DFT results

Experimentally, unstrained CuTaS3 (Pnma) has a band gap of 1.24 eV (photoluminescence).
Task: estimate the PBE0 result for the copper tantalum sulfide CuTaS3 in Pnma ((001) in-plane biaxial strain of +2.4%).
Answer: computed minimum direct band gap 2.032 eV

Task: estimate the GGA-PBEsol result for Ge2N2O in Cmc21 (+1% biaxial strain in the (001) plane).
Answer: computed minimum direct band gap 2.764 eV